First-principles data

r2SCAN run on PbZrO3 (lead zirconium oxide) (space group P4mm), +3.6% biaxial strain in the (100) plane (remark: doubtful) finished: reciprocal of the direction-averaged inverse hole effective mass = 0.625 m_0
PBE run on ScHfMo2Ga2 (space group Amm2) finished: calculated bandgap = 0.00 eV
HSE06 run on FeVP2S6 (space group C2), at 4 GPa finished: calculated bandgap = 2.11 eV
PBEsol run on GeZrO4 (space group P2_1/m), +2% uniaxial strain along [010], other dimensions held finished: average electron effective mass = 1.18 m_0
PBEsol run on Sc2CS (space group P3m1) finished: calculated bandgap = 1.22 eV
PET-MAD-S 1.6 (machine-learned potential) run on Al4PSb2As (space group Pmm2), at 8 GPa finished: V/N = 22.9 Å³ per atom
PBE run on Sc2Ga3AlN6 (scandium gallium aluminum nitride) (space group P2/m) finished: mean distance between the gallium site and the 6 closest atoms = 2.170 Å
PBEsol run on Fe2PtPd3Ni2 (space group Pmm2), +0.8% biaxial strain in the (001) plane finished: calculated bandgap = 0.00 eV
PET-OMat-S (machine-learned potential) run on Mg-Pb compound MgPb (space group Pmma), +1% uniaxial strain along [010] finished: V/N = 26.6 Å³ per atom
PBE run on Sn2Si4C5Ge (space group P3m1), -1.5% biaxial strain in the (0001) plane finished: elastic strain energy = 4.723 meV atom⁻¹, average of the two in-plane principal stresses (tension taken as positive) = -3.054 GPa
PBE run on alpha-SnCsI3 finished: V/N = 51.1 Å³ per atom; vs measured: SnCsI3 (Pnma): volume 43.59 Å³/atom (300 K, diffraction)
WC run on In2Cd3SiO8 (space group Cm) (remark: doubtful: it includes the strain energy of another functional's geometry) finished: heat of formation = -1.40 eV atom⁻¹